Calculated properties

2H-SiGe (+2.4% biaxial strain in the (0001) plane) was studied in r²SCAN, where its lowest q = 0 optical phonon frequency ν_opt (minus sign if imaginary) equals 79.29 1/cm. Within MACE-MPA-0 (machine-learned potential), scheelite-type potassium tetraoxotechnetate(VII) (space group #88) (at 12 GPa) (remark: without LO-TO splitting) is found to have a highest Γ-point phonon frequency of 932 1/cm. orthorhombic dimagnesium silicate (Mg2SiO4) (space group #55) (at 7.5 GPa) was studied in r²SCAN, where its density equals 3.948 g/cm^3, its average nearest-neighbor distance ⟨dNN⟩ equals 1.847 angstrom and its shortest interatomic distance involving Mg equals 2.022 angstrom. As measured, Mg2SiO4 (Pnma) at ambient pressure has a density of 3.2 g/cm³ (theoretical density). trigonal Al3P2As (space group #156) (+0.75% biaxial strain in the (10-10) plane) was studied in GFN1-xTB (tight binding), where its lowest q = 0 optical phonon frequency ν_opt (minus sign if imaginary) equals 60.70 1/cm. Within GGA-PBE, orthorhombic zirconium titanium silicide (ZrTi3Si8) (space group #38) is found to have an enthalpy of formation of -0.57 eV atom⁻¹. Within DFT-LDA, orthorhombic tungsten rhenium sulfide (W3ReS8) (space group #25) (+2.4% uniaxial strain along [001], other dimensions held) is found to have an average DOS within approximately ±0.4 eV of the Fermi level of 0.219 states/eV per atom. A sheet of CsF was studied in vdW-DF-cx (remark: doubtful), where its electron effective mass equals 0.51 m_e. Within GGA-PBE, NbWRu2O8 (space group P2/m) (+0.8% biaxial strain in the (100) plane) is found to have an average DOS within approximately ±0.4 eV of the Fermi level of 0.596 states/eV per atom, an elastic strain energy of 0.850 meV/atom and an average in-plane stress (σxx + σyy)/2 (tensile > 0) of 1.311 GPa. Within MACE-MPA-0 (machine-learned potential), NaTl-type NaIn is found to have a V/N of 25.9 Å3/atom. Experimentally, NaIn (Fd-3m) has a volume of 24.63 Å³/atom (diffraction). Within revPBE, alpha-PbO2-type zinc(II) fluoride is found to have a total energy with respect to the rutile-type structure of 8.57 meV/atom. Within GFN1-xTB (tight binding), trigonal SiSn (space group #164) (remark: without LO-TO splitting) is found to have a highest Γ-point phonon frequency of 411 1/cm. hexagonal rhodium monogermanide (RhGe) (space group #186) was studied in GGA-PBE, where its enthalpy of formation equals 0.02 eV atom⁻¹. When RhGe (Pnma) is measured, the formation enthalpy is -0.59 eV per atom (by direct synthesis calorimetry). Within TPSS, tetragonal barium dihydride (BaH2) (space group #136) (remark: doubtful: it includes the strain energy of another functional's geometry) is found to have an energy relative to the P63/mmc phase of 154.3 meV/atom. tetragonal Al2PAs (space group #115) was studied in GGA-PBE (remark: without LO-TO splitting), where its highest Γ-point phonon frequency equals 403 1/cm. cubic intermetallic WMn2Sn (space group #225) (+2.4% biaxial strain in the (001) plane) was studied in PET-MAD-S 1.6 (machine-learned potential), where its V/N equals 14.2 Å3/atom. In experiments on unstrained WMn2Sn (Fm-3m), the volume is 15.75 Å³/atom (diffraction). rhombohedral potassium metaniobate (space group #160) (-1% biaxial strain in the (0001) plane) was studied in DFT-LDA, where its electron effective mass equals 0.50 m_e. tetragonal intermetallic NbIrCo2 (space group #123) was studied in r²SCAN, where its density equals 13.01 g/cm^3, its average nearest-neighbor distance ⟨dNN⟩ equals 2.625 angstrom, its unit cell dimension a equals 3.731 angstrom, its unit-cell parameter c equals 3.695 angstrom and its mean distance d_avg of the 12 nearest atoms from the Nb site equals 2.630 angstrom. Within AM05, rock-salt tin monophosphide (space group #225) is found to have an average DOS within approximately ±0.2 eV of the Fermi level of 0.312 states/eV per atom and an average electron speed at the Fermi level of 14.34 10⁵ m/s. orthorhombic ruthenium monoarsenide (RuAs) (space group #62) was studied in PET-OMat-S (machine-learned potential), where its V/N equals 15.5 Å3/atom. Si3CO8 (space group C2) was studied in r²SCAN, where its lowest q = 0 optical phonon frequency ν_opt (minus sign if imaginary) equals 84.08 1/cm. trigonal Ta2GeSn (space group #156) was studied in GGA-PBEsol, where its average DOS within approximately ±0.2 eV of the Fermi level equals 1.314 states/eV per atom and its average electron speed at the Fermi level equals 3.180 10⁵ m/s. Within GGA-PBEsol, defect chalcopyrite zinc gallium sulfide (space group #82) (-0.5% uniaxial strain along [100]) is found to have a V/N of 20.3 Å3/atom. orthorhombic dipotassium trisulfide (K2S3) (space group #36) was studied in GGA-PBEsol, where its electron effective mass equals 0.56 m_e. hexagonal zirconium titanium carbide (Zr2TiC) (space group #194) (+0.8% biaxial strain in the (0001) plane) was studied in PET-OMat-S (machine-learned potential), where its elastic strain energy equals 1.959 meV/atom and its average in-plane stress (σxx + σyy)/2 (tensile > 0) equals 2.296 GPa.